Stillinger-Weber (force field) predicts that a two-dimensional (2D) nanosheet of MoSSe (+3.6% uniaxial strain along a shortest lattice vector) (remark: without LO-TO splitting) has a top optical phonon of 489 cm-1.
SevenNet-0 (machine-learned potential) gives FNa₂Se₂Y in Cmmm, #65 (remark: without LO-TO splitting) a top optical phonon of 290 cm-1.
PBE gives NiAs-type chromium antimonide (remark: without LO-TO splitting) a top optical phonon of 267 cm-1.
PBE predicts that CsHf₂InO₆ in P4/mmm, #123 (remark: without LO-TO splitting) has a top optical phonon of 837 cm-1.
PBEsol predicts that double perovskite Ba₂O₆ScTa (remark: without LO-TO splitting) has a top optical phonon of 813 cm-1.
PET-OMat-S (machine-learned potential) predicts that thallium bismuth sulfide in R3̄m, #166 (-3.6% uniaxial strain along [11-20], other dimensions held) (remark: without LO-TO splitting) has a top optical phonon of 245 cm-1.
PBEsol predicts that 15R-silicon carbide (+1% biaxial strain in the (0001) plane) (remark: without LO-TO splitting) has a top optical phonon of 914 cm-1. In the lab, unstrained SiC (15R, R3m) shows a highest zone-centre phonon of 965 cm⁻¹ (Raman).
PBEsol predicts that LiS in P63/mmc (remark: without LO-TO splitting) has a top optical phonon of 454 cm-1.
PBE predicts that Ga₂InN₄Y in P4̄2m, #111 (remark: without LO-TO splitting) has a top optical phonon of 626 cm-1.
PBEsol predicts that AlMoN₂ in P3̄m1, #164 (remark: without LO-TO splitting) has a top optical phonon of 722 cm-1.
PBE predicts that GeAl2HfO6 in P4/mmm (remark: without LO-TO splitting) has a top optical phonon of 811 cm-1.
PBEsol gives Nb₃P₄Ta in C2, #5 (remark: without LO-TO splitting) a top optical phonon of 413 cm-1.
PBEsol gives NbO₄W in I4̄m2, #119 (remark: without LO-TO splitting) a top optical phonon of 616 cm-1.
GFN1-xTB (tight binding) gives Ge₂Si₂Sn in R3m, #160 (remark: without LO-TO splitting) a top optical phonon of 378 cm-1.
PET-OMat-S (machine-learned potential) predicts that WMo in Cmmm (-1.5% biaxial strain in the (001) plane) (remark: without LO-TO splitting) has a top optical phonon of 243 cm-1.
PBE+D3(BJ) gives 4H-ZnS in P63mc (-2.25% biaxial strain in the (0001) plane) (remark: without LO-TO splitting) a top optical phonon of 363 cm-1. When unstrained ZnS (F-43m) is measured, the highest zone-centre phonon is 277.5 cm⁻¹ (16 K, Raman scattering).
r2SCAN gives B2 rhodium aluminide in Pm3̄m, #221 (remark: without LO-TO splitting) a top optical phonon of 293 cm-1.
PBEsol gives CaMgAsI in Pmm2 (remark: without LO-TO splitting) a top optical phonon of 336 cm-1.
MACE-MPA-0 (machine-learned potential) predicts that CdMg₄O₅ in I4/m, #87 (remark: without LO-TO splitting) has a top optical phonon of 529 cm-1.
PBEsol predicts that Cu4NH in P-43m (+1.2% biaxial strain in the (001) plane) (remark: without LO-TO splitting) has a top optical phonon of 1378 cm-1.
MACE-MPA-0+D3(BJ) (machine-learned potential) predicts that a sheet of GaSe (remark: without LO-TO splitting) has a top optical phonon of 289 cm-1.
PET-MAD-S 1.6+D3(BJ) (machine-learned potential) gives MgSSe₄Zn₄ in Imm2, #44 (remark: without LO-TO splitting) a top optical phonon of 371 cm-1.
PET-MAD-S 1.6 (machine-learned potential) gives InMg₁₀Tl in C2, #5 (remark: without LO-TO splitting) a top optical phonon of 255 cm-1.
PBE gives Pb₃S₂Se in I4/mmm, #139 (remark: without LO-TO splitting) a top optical phonon of 177 cm-1.